Simulation summary

With HSE, we obtain for the (100) surface of HfGe2 (space group Cmcm) (5.7 Å film) (remark: doubtful: the cell's symmetry or starting geometry may have kept it from a lower structure) a work function of 4.49 eV. With HISS, we obtain for tetragonal Sr2YRh4Sb3 (space group P-4m2) a density of states within about 0.4 eV of the Fermi level of 0.438 states/eV per atom. Calculations on MnRhCl6 (space group C2) with r2SCAN+rVV10 yield a net moment of 0.50 μB/atom. With r2SCAN+SOC, we obtain for orthorhombic WRh3 (space group Pmmn) a density of states within about 0.2 eV of the Fermi level of 0.805 states/eV per atom. Calculations on the (10-11) surface plane of rhombohedral CaSn2Bi2 (space group R-3m) (11.6 Å thick film) with r²SCAN yield a mean distance to the nearest neighbour of 2.985 Å, a distance between the film's outermost nuclei of 11.79 Å and a shortest distance between two atoms of 2.816 Å. With GGA-PBEsol, we obtain for the (100) surface plane of tetragonal LaTiPt2Zn (space group I-4m2) (4.0 Å thick film) a work function of 3.83 eV. With HISS, we obtain for the (001) surface plane of orthorhombic Pt4In (space group Imma) (13.9 Å thick film) a density of states within about 0.2 eV of the Fermi level of 0.435 states/eV per atom. With r²SCAN, we obtain for monoclinic Sc2BiSbS4 (space group C2) a density of states within about 0.4 eV of the Fermi level of 0.140 states/eV per atom and a highest zone-centre vibration of the computed cell of 355.1 cm⁻¹. Calculations on the (100) surface plane of monoclinic LaGa3 (space group C2/m) (10.9 Å thick film) with HSEsol (remark: doubtful: it includes the strain energy of another functional's geometry) yield a surface energy of 1.03 J/m2. Calculations on orthorhombic Sr2SnO4 (distrontium stannate) (space group Pbam) with HSE yield a theoretical widest gap near the Fermi level of 4.166 eV and a theoretical gap between filled and empty levels of 4.166 eV. Measurements on Sr2SnO4 (Cmce) find an optical gap of 4.6 eV (roughly, at an unstated temperature, by optical absorption). With r²SCAN, we obtain for orthorhombic Ti3MoCo2 (space group Cmmm) a net moment of 0.13 μB/atom. Calculations on the (10-10) surface plane of hexagonal MgSc2N (space group P63/mmc) (8.3 Å thick film) with GGA-PBEsol yield a work function of 3.13 eV. With r²SCAN, we obtain for an ultrathin sheet of TiSn4S5Se5 (remark: doubtful) an electron affinity of 5.72 eV. Calculations on the (100) surface of Ag2In3Sn2 (space group C2/m) (8.3 Å film) with GGA-PBEsol (remark: doubtful: the cells may differ in a second way, such as a distortion that only some of them made, so their differences needn't come from the stated change) yield a surface energy of 0.51 J/m2. With LDA, we obtain for ZrRhAs (space group F-43m) (remark: doubtful: it includes the strain energy of another functional's geometry) an energy of formation of -1.05 eV/atom. Calculations on a neutral tin vacancy defect (3-fold site) in monoclinic Sn2O3 (ditin trioxide) (space group C2/m) (30-atom cell, O-rich growth conditions) with rVV10 yield a defect formation energy of -0.04 eV. Calculations on the (100) surface plane of tetragonal Ti5ZnGa2 (space group I4/mmm) (4.0 Å thick film) with GGA-PBEsol yield a density of states within about 0.2 eV of the Fermi level of 1.453 states/eV per atom. With r²SCAN, we obtain for the (001) surface plane of orthorhombic Y2HfO5 (space group Cmcm) (5.4 Å thick film) an electron affinity of 1.14 eV. With PET-MAD-S 1.6 (machine-learned potential), we obtain for the (100) surface plane of triclinic CsHIF7 (space group P-1) (10.2 Å thick film) a surface energy of 0.19 J/m2. Calculations on orthorhombic Hg4S3Te (space group Pmn21) with PET-OMat-S (machine-learned potential) yield an energy of formation of -0.12 eV/atom. Calculations on the (11-20) surface plane of trigonal TaSi2C3 (space group P3m1) (7.0 Å thick film) with GGA-PBEsol yield a density of states within about 0.2 eV of the Fermi level of 0.374 states/eV per atom. Calculations on a neutral lanthanum vacancy defect (site 1 of 2) in orthorhombic LaZnAl (space group Imm2) (supercell size: 24 atoms, reference: pure elements) with LDA (remark: doubtful: it includes the strain energy of another functional's geometry) yield a defect formation energy of 2.86 eV. Calculations on a neutral copper-on-ytterbium antisite in hexagonal YbCu2 (space group P63/mmc) (36-site supercell) with GGA-PBEsol (remark: doubtful: the average over energy may be far from the value at the Fermi level itself, and can even change the other way) yield a density of states within about 0.4 eV of the Fermi level of 2.787 states/eV per atom. Calculations on cubic SnC2N4 (space group Pn-3m) with PET-MAD-S 1.6 (machine-learned potential) yield a highest zone-centre vibration of the computed cell of 2340 cm⁻¹. With HSE, we obtain for the (100) surface of BaGaAlTe4 (space group P4/nbm) (12.6 Å film) a surface energy of 0.18 J/m2. With GGA-PBEsol, we obtain for a neutral platinum vacancy defect in cubic MgScPtCu (space group F-43m) (supercell size: 32 atoms, reference: pure elements) a defect formation energy of 2.66 eV. With HSEsol, we obtain for the (10-10) surface of Mg4NiAu2 (space group R-3m) (3.9 Å film) a work function of 3.61 eV. With PET-MAD-S 1.6 (machine-learned potential), we obtain for an ultrathin sheet of monoclinic Hf3S4Te2 (space group C2/m) (1 layer thick) (remark: doubtful: it includes the strain energy of another functional's geometry) an energy of formation of -1.53 eV/atom. Calculations on a neutral La vacancy in LaRh2NiGa4 (space group R-3m) (32-atom cell, from the pure elements) with PET-OMat-S (machine-learned potential) yield a defect formation energy of 3.35 eV. Calculations on platinum incorporated on the nickel sublattice (6-fold site) in monoclinic CoPdNi2Si4 (space group Pm) (Pt doping level: 25%) with revTPSS yield a density of states within about 0.4 eV of the Fermi level of 0.285 states/eV per atom. Calculations on the (010) surface plane of orthorhombic Cd4HgS4Se (space group Imm2) (4.2 Å thick film) with GGA-PBEsol yield a surface energy of 0.31 J/m2. With HSE12, we obtain for sulfur incorporated on the selenium sublattice (site 1 of 2) in monoclinic Hg7Se2Te5 (space group Cm) (1 of 6 replaced) a theoretical gap between filled and empty levels of 0.096 eV.